First-principles data

With MACE-MPA-0+D3(BJ) (machine-learned potential), we obtain for AgCoSeS (space group Cm) a volume of 18 A^3/atom.
With GGA-PBEsol, we obtain for Na$_{3}$CuAgAuC$_{6}$ (space group Cm, no. 8) (remark: doubtful) a static dielectric constant κ of 7.
With SCAN, we obtain for Ti2CuAg3 (space group P-6m2) a mean density of states in a window of roughly ±0.4 eV centred on E$_{F}$ of 0.706 states/eV per atom.
With GGA-PBEsol, we obtain for Mg2ZnO3 (space group P42/mmc) a lowest Γ-point phonon frequency excluding acoustic modes (imaginary reported as negative) of 103.8 cm⁻¹, an average κ$_{L}$ at 300 K of 24.72 W/mK, a κ$_{lat}$ ⊥ c at 300 K of 22.20 W/mK, a c-axis component of the lattice thermal conductivity tensor at 300 K of 29.74 W/mK and a κ$_{l}$,avg (300 K, no isotope scattering) of 25.87 W/mK.
Calculations on LaO6SbSn (space group P312, trigonal) with DD-r²SCANH yield a theoretical minimum direct band gap of 6.473 eV.
Calculations on phosphorus trichloride (space group P-1, no. 2) with r²SCAN+rVV10 yield a volume of 27 A^3/atom.
Calculations on InGaTeS2 (space group Cmc21) with PBEsol+D3(BJ) yield a volume of 24 A^3/atom.
With HSE, we obtain for CeFeGe$_{3}$ (space group I4mm, no. 107) (+2% uniaxial deformation along [001], cell otherwise fixed) a theoretical bandgap energy of 0.0 eV. In experiments on unstrained CeFeGe3 (I4mm), the band gap is 0 eV (a metal, no gap).
Calculations on CoPb2 (space group I4/mcm) (on the lattice of CoSn2) with SevenNet-0 (machine-learned potential) yield a lowest Γ-point phonon frequency excluding acoustic modes (imaginary reported as negative) of 69.32 cm⁻¹.
With GGA-PBEsol, we obtain for Mg$_{4}$PdTl (space group I422, no. 97) a mean density of states in a window of roughly ±0.2 eV centred on E$_{F}$ of 0.354 states/eV per atom.
Calculations on Ba$_{2}$NiLi (space group R3m, no. 160) with r²SCAN yield a mean density of states in a window of roughly ±0.2 eV centred on E$_{F}$ of 0.994 states/eV per atom and an avg. Fermi velocity v$_{F}$ of 2.658 10⁵ m/s.
With r²SCAN, we obtain for Sn$_{3}$NiN (space group Cmcm, no. 63) an E$_{f}$ of 0.3 eV per atom.
With GGA-PBEsol, we obtain for EuAg$_{2}$Zn$_{2}$ (space group I4/mmm, no. 139) a magnetic moment of 1.4 μ_B/atom.
With HSE06+D3(BJ), we obtain for Al2InGaTe2SeS (space group Cm) a B$_{0}$ of 31 GPa.
With HSE, we obtain for SrIn5 (space group P6/mmm) (+3.38% shear strain between [11-20] and [0001]) a theoretical bandgap energy of 0.0 eV.
Calculations on ordered Al$_{0.5}$Ga$_{1.5}$Te$_{3}$ (space group P1, no. 1) with HSE yield a theoretical bandgap energy of 1.0 eV.